compound  space group  theory  result  measured
wurtzite GaN  P63mc  r²SCAN  electronic part of the relative permittivity (εel) 5.42; min ω_opt(Γ) 143 cm-1; maximum zone-center phonon frequency with LO-TO splitting 739 cm-1; average frequency ω_avg of the polar lattice vibrations 545 cm-1  electronic permittivity 5.4 (wurtzite)
Li3B2  I4_1/amd, #141  r²SCAN  net magnetization 0.00 Bohr magnetons per atom  -
AuCu3-type YPd3  -  r²SCAN  formation energy -0.88 eV per atom  formation enthalpy -316 kJ/mol, or -0.8188 eV/atom (direct synthesis calorimetry)
Ba3SiO5  I4/mcm, #140  r²SCAN+rVV10  cell volume per atom 16.4 Å^3/atom  volume 16.62 Å³/atom (diffraction)
β-ThSiO4  -  HSE  theoretical energy band gap 6.92 eV  -
Mg3Ga  P6_3/mmc, #194  r²SCAN  cell volume per atom 20.0 Å^3/atom  -
Cs2PtI6  I4mm, #107  r²SCAN+rVV10  cell volume per atom 40.5 Å^3/atom  Cs2PtI6 (Fm-3m): volume 40.73 Å³/atom (diffraction)
HfReBeB  Amm2, #38  r²SCAN  formation energy -0.61 eV per atom  -
K2ZnGeSe4  I-4, #82  the Wannier-Mott model (on r²SCAN's masses and permittivity)  Wannier-Mott exciton radius 12.2 Å; excitonic binding energy EB from the Mott–Wannier model 0.115 eV  -
YGaH2  Cmcm  r²SCAN  net magnetization 0.00 Bohr magnetons per atom  -
K3Cu3P2  R-3m, #166  a calculation of masses (PBEsol's bands fitted to HSE06's, without spin-orbit coupling)  HSE06 electron DOS mass 1.08 mₑ; smallest principal electron effective mass (HSE06) 0.38 mₑ; minimum vertical separation between the two lowest conduction bands near the CBM (HSE06) 0.62 eV; assured HSE06 electron DOS effective mass 1.08 mₑ  -
RbIn3  P4/nmm, #129  r²SCAN+rVV10  net magnetization 0.00 Bohr magnetons per atom  -